LaMn2Si2 (I4/mmm): theory against experiment

Volume: calculated: PET-OMat-S (machine-learned potential) 17.06 Å³/atom; RPBE 17.6 Å³/atom; optB86b-vdW 16.81 Å³/atom; r²SCAN 18.49 Å³/atom; vdW-DF-cx 16.7 Å³/atom; CHGNet 0.3.0 (machine-learned potential) 17.01 Å³/atom; PBE 17.11 Å³/atom; TM 16.65 Å³/atom; MACE-MPA-0 (machine-learned potential) 17.38 Å³/atom; SevenNet-0 (machine-learned potential) 17.12 Å³/atom; SevenNet-l3i5 (machine-learned potential) 17.14 Å³/atom; PBEsol 16.5 Å³/atom | experiment: 17.96 Å³/atom (diffraction); 18.03 Å³/atom (diffraction)
Lattice constant c: calculated: PBE 10.64 Å; PBEsol 10.5 Å | experiment: 10.685 Å (diffraction); 10.615 Å (295 K, powder X-ray diffraction); 10.611 Å (diffraction)
Lattice constant a: calculated: PBE 4.01 Å; PBEsol 3.964 Å | experiment: 4.114 Å (diffraction)
Net moment: calculated: HISS 1.668 μB/atom; r²SCAN 0 μB/atom; PBEsol+SOC 0.674 μB/atom; LDA 0.626 μB/atom; TM 0.751 μB/atom; HSE06 1.638 μB/atom; AM05+SOC 0.741 μB/atom; LAK 0.876 μB/atom; BLYP 0.657 μB/atom; WC 0.707 μB/atom; RPBE 0.759 μB/atom; PBEsol 0.673 μB/atom; PBE 0.713 μB/atom; revPBE 0.696 μB/atom | experiment: 0.616 μB (saturation moment per atom, ThCr2Si2 type, powder, 4.2 K, at 20 kOe, Faraday method); 0.688 μB/atom (give or take 0.08, the ferromagnetic component of a canted order, at 3 K, by neutron diffraction, on a powder)